ZrTeO₄ (Cmmm)
functional: LDA (VWN)
computed minimum direct energy gap: 1.695 eV

Ti₃TaCo₁₂ (R-3m), +2.4% isotropic strain within the (0001) plane
functional: PBE
D(E) averaged from about 0.4 eV below to about 0.4 eV above EF: 1.248 states/eV per atom

Hf5Zr2N7 (C2/m), at 9 GPa
functional: LDA
D(E) averaged from about 0.4 eV below to about 0.4 eV above EF: 0.297 states/eV per atom

CaCNBi (R3m)
functional: PBEsol
E_f: 0.08 eV/atom

Fe₄Co₂PtNi (Amm2), -2.4% [100] uniaxial strain
functional: PET-OMat-S (machine-learned potential)
remark: doubtful: it relaxed to a cell whose proportions differ from the given one's by over 8%
V/N: 12.1 Å³/atom

In2Ga3AlN6 (Pm), -1.5% biaxial strain in the (001) plane
functional: PBE
E_strained − E_unstrained: 6.488 meV/atom
average in-plane stress (tensile positive): -5.304 GPa

SbGa₄As₅ (I-4)
functional: PBEsol
lowest zone-center optical phonon frequency (negative if imaginary): 60.74 cm⁻¹

IrPtO₄ (Pmmm), -0.5% isotropic strain within the (001) plane
functional: MACE-MPA-0 (machine-learned potential)
V/N: 11.1 Å³/atom

Co2PtNi (C2/m)
functional: PBEsol
D(E) averaged from about 0.2 eV below to about 0.2 eV above EF: 1.060 states/eV per atom
average band velocity magnitude at EF: 2.957 10⁵ m/s
spin polarization P close to the Fermi level: -67.41 %
largest atomic spin magnetic moment: 1.747 μ_B

RhIrO₄ (Cmmm), -2% isotropic strain within the (100) plane
functional: PBE
V/N: 10.5 Å³/atom

CdV2P4O14 (P-1)
functional: PBE+U
a-axis lattice constant: 4.891 Å
unit-cell edge length b: 7.072 Å
length of lattice vector c: 7.964 Å
measured: a = 4.783, b = 6.97, c = 7.764 Å (crystal structure refinement, on the paper's own axes)

CdZnSSe (P3m1), at p = 6 GPa
functional: PBE0
computed E_gap: 2.53 eV
measured: Cd0.5Zn0.5S0.5Se0.5 (wurtzite, P63mc): band gap 2.43 eV (film, 300 K, optical transmission)

Pt₄Pd (R-3m), -0.8% isotropic strain within the (0001) plane
functional: EAM (force field)
V/N: 14.8 Å³/atom

MoSi2-type Hf₂Cu (I4/mmm), +2.4% [001] uniaxial strain
functional: r²SCAN
lowest zone-center optical phonon frequency (negative if imaginary): 123.5 cm⁻¹

Ti₂CN (P4/mmm), at p = 6 GPa
functional: LAK
D(E) averaged from about 0.2 eV below to about 0.2 eV above EF: 0.301 states/eV per atom
average band velocity magnitude at EF: 6.358 10⁵ m/s

tantalum diselenide, isolated sheet
functional: PBEsol
mean distance to the closest neighbouring atom: 2.587 Å
out-of-plane distance between the outermost atoms: 3.340 Å
a-axis lattice constant: 3.422 Å
mean Ta-site bond distance (CN = 6): 2.587 Å